Simulation summary

When SrGe3Si (space group I4mm, tetragonal) is calculated with PBEsol+D3(BJ), the heat of formation is -0.3 eV per atom.
We ran SOGGA on L12 Ni3Sn (space group Pm-3m, cubic) and found that its average volume per atom is 12 Å^3/atom. Measurements on it find a volume of 13.03 Å³/atom (diffraction).